Ba₂HfZrO₆ (P4/mmm, No. 123) was studied in GGA-PBE (remark: doubtful: it includes the strain energy of another functional's geometry), where its formation energy equals -3.35 eV/atom. Within GGA-PBEsol, TiWVN₃ (Imm2, No. 44) is found to have a formation energy of -1.09 eV/atom. Within rev-vdW-DF2, WPI (P-6m2, No. 187) is found to have a formation energy of 0.22 eV/atom. Within LDA, Ir₄SiGe₃ (Pm, No. 6) is found to have a formation energy of -0.39 eV/atom. Within r²SCAN+D3(BJ)-ATM, HfTaS₃Se (P3m1, No. 156) is found to have a formation energy of -1.46 eV/atom. zinc-blende carborundum was studied in GGA-PBEsol (remark: doubtful: it includes the strain energy of another functional's geometry), where its formation energy equals -0.27 eV/atom. As measured, it has a formation enthalpy of -65 kJ/mol, or -0.337 eV/atom (cubic). Within LDA, CaSrTi₂O₆ (P4/mmm, No. 123) (remark: doubtful: it includes the strain energy of another functional's geometry) is found to have a formation energy of -3.53 eV/atom. CdGe3Cu2O6 (P4mm) was studied in MACE-MPA-0 (machine-learned potential) (remark: doubtful: it includes the strain energy of another functional's geometry), where its formation energy equals -0.87 eV/atom. Within GGA-PBEsol, HfV2Nb2N5 (R3m) is found to have a formation energy of -1.32 eV/atom. Within MACE-MPA-0 (machine-learned potential), GaAlN2 (Pna21) is found to have a formation energy of -1.00 eV/atom. Within PBE+SOC, SnGe₄Se₅ (I4/mmm, No. 139) (remark: doubtful: it includes the strain energy of another functional's geometry) is found to have a formation energy of -0.28 eV/atom. Within MACE-MPA-0 (machine-learned potential), hafnium(IV) oxide (P4₂/nmc, No. 137) is found to have a formation energy of -3.69 eV/atom. As measured, HfO2 (monoclinic, P21/c) has a formation enthalpy of -1144.7 kJ/mol (298 K). Within MACE-MPA-0 (machine-learned potential), InB₂Sb₃ (P-6m2, No. 187) (remark: doubtful: it includes the strain energy of another functional's geometry) is found to have a formation energy of 0.53 eV/atom. Ba₃SrTi₂O₈ (Amm2, No. 38) was studied in MACE-MPA-0 (machine-learned potential), where its formation energy equals -3.11 eV/atom. Eu₃AlBi₃ (Cmce, No. 64) was studied in PBE+U, where its formation energy equals -0.70 eV/atom. Within GGA-PBE, platinum diantimonide (P-3m1, No. 164) is found to have a formation energy of -0.32 eV/atom. Measurements on PtSb2 (Pa-3) find a formation enthalpy of -159.6 kJ/mol, or -0.5514 eV/atom (powder, high-temperature direct synthesis calorimetry). Within PBE+U, RbCuVF₅ (Imma, No. 74) is found to have a formation energy of -2.70 eV/atom. TaSi (Cmmm, No. 65) was studied in r²SCAN, where its formation energy equals -0.22 eV/atom. Within GGA-PBEsol, SnGeSi₄ (Cm, No. 8) is found to have a formation energy of 0.16 eV/atom. Within GGA-PBEsol, Zr₂Ge₂TeO (P4mm, No. 99) (remark: doubtful: it includes the strain energy of another functional's geometry) is found to have a formation energy of -1.06 eV/atom. Within PBE+U, Mn2AlO3F (Pnma) is found to have a formation energy of -2.52 eV/atom. Within GGA-PBEsol, rock-salt barium monosulfide (Fm-3m, No. 225) is found to have a formation energy of -2.16 eV/atom. As measured, it has a formation enthalpy of -110 kcal/mol (298 K). Within GGA-PBE, BaAg2SnSe4 (I222) is found to have a formation energy of -0.74 eV/atom. Within GGA-PBE, Ca₂Si₂AsP₂Cl₃ (Cm, No. 8) is found to have a formation energy of -0.82 eV/atom.